DFT results

Q: What does r2SCAN+rVV10 give for orthorhombic LiNSeZr (space group Pmmn)?
A: The cell volume per atom is 17.1 Å3/atom.

Q: What does r2SCAN+rVV10 give for AcGaSi (space group P-6m2)?
A: The cell volume per atom is 24.2 Å3/atom.

Q: What does DFT (r2SCAN) give for trigonal Br$_{6}$Cs$_{2}$Te (space group P-3m1)?
A: The cell volume per atom is 37.8 Å3/atom.
Experimentally, Br6Cs2Te (Fm-3m) has a volume of 35.85 Å³/atom (diffraction).

Q: What does DFT (r2SCAN) give for tetragonal OTl$_{2}$Y (space group P4/nmm)?
A: The cell volume per atom is 22.2 Å3/atom.

Task: estimate the DFT (PBE) result for rhombohedral ordered KI$_{0.5}$Cl$_{1.5}$ (space group R-3m).
Answer: cell volume per atom 38.7 Å3/atom

Q: What does r2SCAN+rVV10 give for triclinic ordered Sn$_{0.5}$Ge$_{0.5}$PSe$_{3}$ (space group P1)?
A: The cell volume per atom is 25.9 Å3/atom.

Task: estimate the HSE06+D3 result for orthorhombic Br$_{3}$Y (space group Cmcm).
Answer: cell volume per atom 27.3 Å3/atom

Task: estimate the r2SCAN+D4 result for beta-GaSe (space group P6$_{3}$/mmc).
Answer: cell volume per atom 24.6 Å3/atom
Measurements on GaSe (P63/mmc) find a volume of 24.24 Å³/atom (diffraction).

Q: What does DFT (r2SCAN) give for monoclinic AuF$_{4}$Li (space group C2/c)?
A: The cell volume per atom is 12.8 Å3/atom.
Measurements on it find a volume of 12.22 Å³/atom (diffraction).

Q: What does DFT (r2SCAN) give for tetragonal ordered Sr$_{0.5}$Ca$_{0.5}$Cu$_{2}$Si$_{2}$ (space group P4/mmm)?
A: The cell volume per atom is 16.7 Å3/atom.

Task: estimate the DFT (r2SCAN) result for trigonal BeLiPSi$_{2}$ (space group P3m1).
Answer: cell volume per atom 15.3 Å3/atom

Q: What does DFT (PBEsol) give for LiMgIn (space group P63/mmc)?
A: The cell volume per atom is 19.9 Å3/atom.

Q: What does r2SCAN+rVV10 give for trigonal PdSeTe (space group P-3m1)?
A: The cell volume per atom is 22.2 Å3/atom.

Task: estimate the r2SCAN+rVV10 result for orthorhombic Br$_{4}$ClCs (space group Pnma).
Answer: cell volume per atom 35.6 Å3/atom

Task: estimate the DFT (r2SCAN) result for orthorhombic AgCs$_{3}$Te$_{2}$ (space group Cmcm).
Answer: cell volume per atom 46.8 Å3/atom

Task: estimate the DFT (r2SCAN) result for tetragonal AsNdOZn (space group P4/nmm).
Answer: cell volume per atom 18.4 Å3/atom

Q: What does DFT (r2SCAN) give for Ni2PtCuN (space group P4/mmm)?
A: The cell volume per atom is 10.9 Å3/atom.

Task: estimate the hybrid DFT (HSE06) result for rhombohedral Ca$_{2}$O$_{6}$SbSc (space group R3).
Answer: cell volume per atom 12.3 Å3/atom

Task: estimate the DFT (r2SCAN) result for NiHgIn4 (space group Cmmm).
Answer: cell volume per atom 23.1 Å3/atom

Task: estimate the DFT (PBE) result for hexagonal CuLiSn (space group P6$_{3}$/mmc).
Answer: cell volume per atom 17.2 Å3/atom

Task: estimate the rev-vdW-DF2 result for Ga2PHSe (space group P-3m1).
Answer: cell volume per atom 20.9 Å3/atom

Q: What does DFT (r2SCAN) give for hexagonal Ga$_{2}$Sr (space group P6/mmm)?
A: The cell volume per atom is 25.7 Å3/atom.

Task: estimate the hybrid DFT (HSE06) result for NaZnP (space group Pnma).
Answer: cell volume per atom 17.8 Å3/atom

Q: What does hybrid DFT (HSE06) give for monoclinic Ga$_{2}$Sn$_{4}$Sr (space group Pm)?
A: The cell volume per atom is 29.9 Å3/atom.